First-principles data

compound, symmetry, case, functional, remark, result, lab value
Mg4CdZnO6, C2/m, -, HSE06, -, calculated widest DOS gap near the Fermi level EF 4.172 eV; calculated gap between the highest occupied and lowest unoccupied levels 4.172 eV, -
CsAuSe3, C2/c, -, PBEsol, -, cell volume per atom 30.2 Å3/atom, volume 31.67 Å³/atom (diffraction)
Ni1 P1 S1, No. 29, "point defect S_P×, cell size N_atoms = 24", rMS-RPBEl, -, electronic density of states near the Fermi level (within about 0.4 eV) 0.583 states/eV per atom, -
B-V2O5, C2/c, -, HSE06, -, calculated widest DOS gap near the Fermi level EF 2.780 eV; calculated gap between the highest occupied and lowest unoccupied levels 2.780 eV, "V2O5 (orthorhombic, Pmmn): optical gap 2.2 eV (single crystal, optical absorption edge)"
Co1 Ni1 Pt2, No. 123, "(1 1 0) surface, 3.8-Å-thick slab", MVS, -, calculated electronic band gap 0.00 eV, -
N2 Ta1 W1, No. 7, -, optB88-vdW, doubtful: it includes the strain energy of another functional's geometry, heat of formation -0.81 eV/atom, -
Ca1 Ga1 O1 Y2, No. 123, -, r2SCAN, -, lattice parameter a 4.713 Å; cell length c 4.671 Å; ρ 4.859 g/cm^3; average nearest-neighbour interatomic distance 2.540 Å; average distance d_avg from Ga to the 12 nearest atoms 3.323 Å, -
C4 Mo1 Ti3, No. 12, "(0 1 0) surface, 6.1-Å-thick slab", PBEsol, -, work function φ 4.09 eV, -
Bi3 La4 Te1, No. 139, -, rVV10, doubtful: it includes the strain energy of another functional's geometry, heat of formation -1.20 eV/atom, -
FeCo2Pt3Ni2, P4mm, "(110) surface, 9.4 Å film", SOGGA, -, calculated electronic band gap 0.00 eV, -
Y2RuF2, I4/mmm, -, r2SCAN, -, cell volume per atom 16.2 Å3/atom, -
Mn1 Ni9 Pt2, No. 164, "(0001) surface, 12.4-Å-thick slab", r2SCAN, -, magnetization M 0.97 Bohr magnetons per atom, -
Nb1 S1, No. 164, "point defect Co_Nb, 1 of 18 replaced", PBEsol, -, substitutional energy 1.47 eV, -
ZrSnS2Se2, Pmn21, "sheet, 1 layer", HSE06+D3(BJ), -, E_vac − E_CBM 5.89 eV, -
MgZn3S2Te2, P3m1, "neutral Te vacancy (site 1 of 4), 48-atom cell", r2SCAN+D4, -, calculated widest DOS gap near the Fermi level EF 0.427 eV; calculated gap between the highest occupied and lowest unoccupied levels 0.427 eV, -
TiSn3S8, P3m1, "N substituting for S (site 6 of 8), 1 in 24", rVV10, doubtful, calculated widest DOS gap near the Fermi level EF 0.245 eV, -
P1 Te2 Ti2, No. 166, "2D slab, 2 layers thick", LDA, -, calculated electronic band gap 0.00 eV, "bulk P1 Te2 Ti2 (rhombohedral tetradymite type, R-3m): band gap 0 eV (metallic, no gap)"
wurtzite-stannite Cu₂ZnGeS₄, -, "point defect Ir_Zn, 1 of 4 replaced", r2SCAN+D3(BJ)-ATM, -, M_tot per cell 1 μ_B; maximum spin magnetic moment on a single atom 0.453 μ_B, -
Nb1 Rh2 Zn1, No. 139, "(1 0 0) surface, 8.1-Å-thick slab", HSE06, doubtful: it includes the strain energy of another functional's geometry, E_surf 2.47 J m-2, -
Ge3 Zr1, No. 63, "(0 0 1) surface, 5.7-Å-thick slab", HISS, -, calculated electronic band gap 0.00 eV, -
NaLi7, Im-3m, -, r2SCAN, -, calculated electronic band gap 0.00 eV, -
Pt2Sn3, P63/mmc, "W substituting for Sn (10-fold site), 5.56% W", r2SCAN+rVV10, -, electronic density of states near the Fermi level (within about 0.4 eV) 0.348 states/eV per atom, -
In1 Ir2 W1, No. 123, "(1 1 0) surface, 8.1-Å-thick slab", LDA, -, calculated electronic band gap 0.00 eV, -
I4 P1 Sb3 Zn4, No. 8, -, r2SCAN+D3(BJ), doubtful: it includes the strain energy of another functional's geometry, heat of formation -0.49 eV/atom, -
Sb1 Sc5 Se4, No. 71, "(0 1 0) surface, 9.7-Å-thick slab", r2SCAN, -, average nearest-neighbour interatomic distance 2.674 Å; film thickness measured between the outermost atomic centers 8.095 Å; minimum distance between any two atoms 2.581 Å, -
B1 Ni1 Rh2 Y1, No. 10, "point defect O_B, 1 of 6 replaced", r2SCAN, -, substitutional energy 1.55 eV, -
UNi4Zn, F-43m, "Ga substituting for Zn, 1 in 4", PBEsol, -, substitutional energy -0.25 eV, -
Al1 Bi1 Cd2 O6, No. 146, -, r2SCAN, -, lattice parameter a 5.357 Å; cell length c 14.99 Å, -
chalcopyrite BeSiP₂, -, -, DD-RSH-CAM, -, calculated widest DOS gap near the Fermi level EF 1.954 eV; calculated gap between the highest occupied and lowest unoccupied levels 1.954 eV, -
LiTaO3, Cmcm, "Mo substituting for Ta, 1 in 6", HSE06@PBE, -, calculated gap between the highest occupied and lowest unoccupied levels 2.962 eV; M_tot per cell 1 μ_B; maximum spin magnetic moment on a single atom 0.787 μ_B, -
Ag1 B1 S2, -, "(001)-cut slab, about 9 Å thick, orientation given in the ordered crystal's axes, with selenium in place of the outermost sulfur", TASK, -, E_vac − E_CBM 3.55 eV, -
Au2 Se4 Si1 Sr1, No. 23, "(0 1 0) surface, 11.6-Å-thick slab", HSE06, -, E_surf 0.35 J m-2, -